Calculated properties

- VPO5 in #12: DFT (PBE) (remark: doubtful: it includes the strain energy of another functional's geometry) ΔE (vs. C2/c phase) -61.58 meV per atom
- Cd2SeTe in #156: Stillinger-Weber (force field) average volume per atom 30.7 Å³ per atom
- Ag5CuSn2 in #71, (010) plane strained biaxially by +0.8%: DFT (PBE) average volume per atom 20.2 Å³ per atom
- Ag2CuAl in #156, same cell size and shape as Ag2CuSn: RPBE average DOS within approximately ±0.2 eV of the Fermi level 0.305 states/eV per atom, ⟨v_F⟩ 8.326 10⁵ m/s
- KNbCl6 in #216, (001) plane strained biaxially by +0.8%: SevenNet-l3i5+D3(BJ) (machine-learned potential) average volume per atom 30.0 Å³ per atom
- Hf2ZrS6 in #12, (001) in-plane biaxial strain of -4.5%, no out-of-plane cell relaxation: PBE+D3(BJ) wavenumber of the lowest-lying optical phonon at the Brillouin zone centre (negative if imaginary) 58.77 cm⁻¹
- cristobalite-type AlPO4 in #82: revPBE computed minimum direct energy gap 5.918 eV
- sphalerite (ZnS), ε_[111] = +1.6%, uniaxial: Stillinger-Weber (force field) strain energy E_s 0.987 meV per atom, uniaxial stress (tension positive) 0.834 GPa
- ScYGa2O6 in R32, at 4.5 GPa: DFT (PBEsol) computed minimum direct energy gap 3.944 eV
- In2PO5 in #2, (001) plane strained biaxially by -1%: DFT (PBEsol) computed VBM–CBM gap 2.40 eV
- GaScO3 in #8: r2SCAN+D3(BJ) average volume per atom 11.6 Å³ per atom
- zinc blende InP: GFN1-xTB (tight binding) G_VRH 25.82 GPa, aggregate Young's modulus Y (VRH) 68.76 GPa, elastic modulus C11 91.21 GPa, elastic modulus C12 56.41 GPa, elastic modulus C44 33.65 GPa, Poisson's ratio (Voigt–Reuss–Hill average) 0.332; vs lab value: shear modulus = 34 GPa, Young's modulus = 89 GPa, C11 = 102.2 GPa (single crystal, 298 K), C12 = 56 GPa, C44 = 46 GPa (cubic ZnS structure), Poisson's ratio = 0.37 (zincblende, single crystal, 300 K, stress and strain within (111) plane, derived from measured elastic constants, ultrasound velocity)
- antiferrodistortive SrTiO3: PBEsol+U average volume per atom 12.1 Å³ per atom; vs lab value: volume = 11.84 Å³/atom (diffraction)
- CsCoMnF6 in #74: PBE+U E_form -2.77 eV/atom
- Ga4SnSiO10 in #38: SevenNet-0+D3(BJ) (machine-learned potential) bulk modulus K 182 GPa
- Nb in #229, (001) plane strained biaxially by +1.5%: GFN1-xTB (tight binding) strain energy E_s 3.834 meV per atom, average in-plane stress (tensile positive) 1.971 GPa
- InBNP in #156: PBEsol+D3 average DOS within approximately ±0.2 eV of the Fermi level 0.225 states/eV per atom
- RbOH in #11, (010) plane strained biaxially by +1.5%: GW (G0W0 from PBE) computed VBM–CBM gap 5.72 eV
- LuTaO4 in #115: DFT (PBEsol) E_form -3.12 eV/atom
- ReO3-type WO3, ε_[111] = -1.2%, uniaxial: DFT (PBEsol) strain energy E_s 1.228 meV per atom, uniaxial stress (tension positive) -2.235 GPa
- Li2BiNbO6 in R3: DFT (PBE) average volume per atom 11.4 Å³ per atom
- layered perovskite LiLaTiO4, (001) plane strained biaxially by -1.5%: PET-OMAD-S (machine-learned potential) (remark: doubtful: it relaxed to a cell whose proportions differ from the given one's by over 8%) average volume per atom 11.7 Å³ per atom; vs lab value: unstrained LiLaTiO4 (P4/nmm): volume = 12.28 Å³/atom (diffraction)
- Pb2OS in #115: r2SCANh computed VBM–CBM gap 1.01 eV
- Hf2ZrVO8 in #65: vdW-DF average volume per atom 12.5 Å³ per atom
- bcc Ir: vdW-DF average DOS within approximately ±0.2 eV of the Fermi level 1.729 states/eV per atom, ⟨v_F⟩ 3.975 10⁵ m/s, electron spin polarization in an energy window around E_F -25.39 %, largest on-site spin moment 0.552 μ_B, energy relative to fcc 549.6 meV per atom
- HgZnS2 in R3m, +2% biaxial strain in the (0001) plane: DFT-LDA average volume per atom 22.2 Å³ per atom
- Ge13Si3 in #8, ε_[010] = -1%, uniaxial: PET-OMAD-S (machine-learned potential) strain energy E_s 0.801 meV per atom, uniaxial stress (tension positive) -1.138 GPa
- HfTi2NbN4 in #25, pressurized to 1.5 GPa: r2SCAN+rVV10 average DOS within approximately ±0.2 eV of the Fermi level 0.383 states/eV per atom
- PbMgSeTe in #156: RPBE average volume per atom 38.8 Å³ per atom
- TaZrGe2O8 in #25: MACE-MPA-0 (machine-learned potential) (remark: doubtful: it includes the strain energy of another functional's geometry) E_form -2.33 eV/atom
- Cu3TaP2Cl2 in #42, pressurized to 3 GPa: DFT (PBE) computed minimum direct energy gap 0.916 eV
- Li2HfCoP2 in #115: PET-OMat-S (machine-learned potential) (remark: without LO-TO splitting) ω_max(Γ) 358 cm⁻¹